First-principles data

RbMnCl2Br (I4/mcm), neutral Mn vacancy, 40-atom cell by DFT-HSE06 → calculated widest DOS gap near the Fermi level EF 2.252 eV, calculated HOMO-LUMO gap 0.989 eV, total spin moment ms of the cell 3 μ_B, maximum site-projected spin moment 4.596 μ_B
In2Al2Ga2Te5Se (Cm) by r²SCAN0 → calculated bandgap energy 2.55 eV
In₃Ga₂N₅ (#8), point defect Vac_In⁰ (site 1 of 3), 30-atom simulation cell by DFT-PBEsol (remark: doubtful: the moment doesn't fit the electron count, so bands are partly filled on this k-mesh) → total spin moment ms of the cell 2.78 μ_B, maximum site-projected spin moment 0.507 μ_B
chalcopyrite ZGP (#122) by DFT-PBEsol → K0 83 GPa [lab value: bulk modulus 79 GPa (energy-dispersive x-ray diffraction in a diamond anvil cell)]
Sr₈Bi₄OF₂ (#139), point defect Se_Bi (14-fold site), 1 of 8 replaced by DFT-r2SCAN (remark: doubtful) → substitutional energy -0.61 eV
Sr₆RhSb₂ (#189), (101̄0) surface, 15.0 Å thick layer by DFT-HSE06 (remark: doubtful) → N(E) within ~0.2 eV of EF 0.386 states/eV per atom
YGeBi (#63), (001) surface, 8.3 Å thick layer by DFT-r2SCAN → mean nearest-neighbour distance 2.846 Å, distance between the top and bottom atomic planes of the slab 6.714 Å, minimum nearest-neighbour distance 2.478 Å
monoclinic BaIrO3 (C2/m), Sb substituting for Ir (site 3 of 4), 1 in 6 by DFT-HSE06 → total spin moment ms of the cell 2 μ_B, maximum site-projected spin moment 0.756 μ_B
V₂Al (#139) by DFT-r2SCAN → volumetric mass density 5.082 g/cm3, mean nearest-neighbour distance 2.565 Å, mean Al–neighbor distance (10 nearest neighbors) 2.724 Å
CoPTe (#29), (010) surface, 17.4 Å thick layer by DFT-r2SCAN → ionization potential 5.06 eV
MgZn4S3Te2 (Cm), neutral Te vacancy (next to 3 Mg and 1 Zn), 30-atom cell, from the pure elements by DFT-PBEsol → E_form 1.63 eV
Ni₆Ge₂Si (#189) by DFT-PBEsol (remark: without LO-TO splitting) → highest-frequency Γ mode without LO–TO splitting 399 1/cm
BaZn₂AlGe (#107), (100) surface, 8.9 Å thick layer by DFT (LDA) → N(E) within ~0.2 eV of EF 0.467 states/eV per atom
CaLa₂Zn₃ (#123), point defect Zn_La⁰, 24-atom host supercell, chemical potentials taken from the elemental phases by r²SCAN+SOC (remark: doubtful: it includes the strain energy of another functional's geometry) → E_form 0.93 eV
In₃Ga₃Al₂As₈ (#8), point defect Be_Al (site 1 of 2), 1 of 6 replaced by DFT-r2SCAN (remark: doubtful: it includes the strain energy of another functional's geometry) → substitutional energy 1.47 eV
MgScRhZn (#216) by BLYP → N(E) within ~0.2 eV of EF 0.622 states/eV per atom, mean carrier speed at the Fermi energy 5.712 10⁵ m/s
CsRb₂YI₆ (#146), point defect Te_I (site 1 of 2), 1 of 18 replaced by AM05 → calculated widest DOS gap near the Fermi level EF 2.315 eV, calculated HOMO-LUMO gap 0.411 eV
SnCo3Ge2 (P6/mmm), Zn substituting for Sn, 1 in 6 by DFT-HSE06 → N(E) within ~0.4 eV of EF 0.242 states/eV per atom
Ba₂Pt₃ZnSi₄ (#21), point defect La_Ba, 1 of 6 replaced by DFT-r2SCAN → substitutional energy -1.57 eV
In₂Te (#164), (0001) surface, 11.0 Å thick layer by DFT-r2SCAN → work function φ 3.48 eV
geikielite (MgTiO3) (R-3), Ir substituting for Mg, 1 in 8 by DFT (LDA) (remark: doubtful: it includes the strain energy of another functional's geometry) → substitutional energy 6.85 eV
Y₂Sc₃SiTe₅ (#12) by r²SCAN+SOC (remark: doubtful: it includes the strain energy of another functional's geometry) → heat of formation -1.39 eV/atom
Ir₂As₂TeSe (#4) by MS2 → cell volume per atom 18.5 Å³ per atom
PtNiPb₂O₆ (#146), point defect Vac_Pb⁰ (site 1 of 2), 40-atom host supercell, chemical potentials taken from the elemental phases by r²SCAN-L (remark: not the ground state; doubtful: it includes the strain energy of another functional's geometry) → E_form 3.14 eV